* PdNiSi2(100) surface (#31), film thickness 5.1 Å: DFT (r2SCAN) work function 4.56 eV
* MoSi2-type FeAl2(100) surface, film thickness 7.4 Å: DFT (PBEsol) (remark: doubtful) work function 4.26 eV
* Na3Pb2(110) surface (#12), film thickness 5.1 Å: DFT (PBE) work function 2.48 eV
* FeSe (#129), 2D form, layer count 1: DFT-LDA (remark: doubtful) work function 4.18 eV [measured: FeSe (P4/nmm): work function = 5.05 eV (on the (001) face, by laser photoemission, on a cleaved crystal)]